DFT results

formula	space group	functional	mean atomic volume [Å3/atom]	experiment
lithium tellurite (Li₂TeO₃)	P1̄	r2SCAN+D4	13	Li2TeO3 (C2/m): volume = 27.53 Å³/atom (diffraction)
Li₄PdPt	P6/mmm	GGA-PBEsol	13	-